Simulation summary

Compound  Symmetry  Case  Theory  Remark  Result  measured
WCr4  I4/m  (110) surface, 4.6 Å film  DFT (LDA)  -  work function Φ 4.20 eV  -
SrPtTeO6  P312, #149  (11-20) slab, 10.5 Å slab  DFT-HSE06  -  mean NN distance 1.963 Å; slab thickness between the outermost nuclei 9.896 Å; shortest interatomic distance 1.809 Å  -
Hf2ZrS4Se2  C2, #5  two-dimensional (2D) nanosheet, 3-layer  rVV10  -  harmonic mean of the directional hole effective masses 0.266 m_0  -
Rb2LiIrH6  P-3m1, #164  (11-20) slab, 5.9 Å slab  DFT-HSE06  -  slab thickness between the outermost nuclei 4.646 Å; shortest interatomic distance 1.653 Å  -
clinopyroxene MgGeO3  C2/c  Mo substituting for Mg (site 2 of 2), 12.5% Mo  r²SCANh  doubtful: the moment doesn't fit the electron count, so bands are partly filled on this k-mesh  calculated largest energy gap near the Fermi level 1.779 eV; calculated highest occupied to lowest unoccupied eigenvalue gap 0.000 eV; net magnetic moment of the simulation cell (spin only) 2.25 Bohr magnetons; maximum local spin moment 1.903 Bohr magnetons  undoped MgGeO3 (Pbca): optical gap = 5.68 eV (polycrystal, 295 K, diffuse reflectance)
WTi2SiC4  P3m1, #156  (11-20) slab, 4.8 Å slab  DFT-PBEsol  -  calculated Eg (direct) 0.295 eV  -
Al5InGa6O18  P1, #1  -  DFT-PBEsol  -  average electron effective mass 0.42 m_0  -
In4GaAlN6  P3, #143  neutral N interstitial (N_i), supercell of 36 atoms  DD-PBE0  doubtful  calculated largest energy gap near the Fermi level 0.564 eV  -
BaSrS12  C2  -  DFT-PBEsol  doubtful  mean clamped-ion dielectric constant 7.161; n_avg (long-wavelength limit, mean over directions) 2.676  -
RaAg2SnSe4  I222, #23  (0 1 0) slab, 11.3 Å slab  HISS  -  conduction band minimum below the vacuum level 3.85 eV  -
MgAs2  Pna21, #33  -  GLLB-SC  -  harmonic mean of the directional hole effective masses 0.974 m_0  -
CdHgZn6Se8  Cm, #8  -  AM05  doubtful: it includes the strain energy of another functional's geometry  formation energy from the elements -0.51 eV/atom  -
PtBr2I2  Cmmm, #65  substitutional Cl on the I site (Cl_I), 1 in every 10 substituted  r²SCAN+D3(BJ)-ATM  -  calculated largest energy gap near the Fermi level 0.459 eV; calculated highest occupied to lowest unoccupied eigenvalue gap 0.459 eV  -
Hf2N  Pnnm, #58  -  BEEF-vdW  -  density of states within about 0.2 eV of the Fermi energy 0.434 states/eV per atom  -
NaLiNb2Se4  P-3m1  -  SOGGA  doubtful: it includes the strain energy of another functional's geometry  formation energy from the elements -1.07 eV/atom  -
Cs2Mg2Zn6AsP5  Fmm2, #42  -  r²SCAN-L  -  average electron effective mass 0.26 m_0  -